## Ba2Al3GaO8 [P1]
HSE06 results
volume: 15.1 Å3/atom

## Mo2SSe2Te [P3m1]
LDA results
volume: 19.6 Å3/atom

## HgZnPt2Hf2 [P-1]
r²SCAN results
volume: 17.9 Å3/atom

## NiAs-type AlAs [P63/mmc]
PBEsol results
volume: 18.1 Å3/atom
measured: AlAs (F-43m): volume = 22.67 Å³/atom (diffraction)

## Nb6NiAu [Pm-3]
BLYP results
volume: 18.0 Å3/atom

## LiTiB [Cmcm]
BEEF-vdW results
remark: doubtful: it relaxed to a cell whose proportions differ from the given one's by over 8%
volume: 12.5 Å3/atom

## Al2InScN4 [R-3m]
PET-OMat-S+D3(BJ) (machine-learned potential) results
volume: 10.1 Å3/atom

## SiSn [P-6m2], +1.6% biaxial strain in the (0001) plane
HSE06 results
volume: 27.7 Å3/atom

## SnIr [Cmcm]
OFR2 results
volume: 19.2 Å3/atom
measured: SnIr (P63/mmc): volume = 19.05 Å³/atom (diffraction)

## IrPdGe [P4/nmm]
LDA results
volume: 15.1 Å3/atom

## AlSiTe [R-3m]
rev-vdW-DF2 results
volume: 27.3 Å3/atom

## Mo4W3Nb2 [P-3m1]
N12 results
volume: 16.0 Å3/atom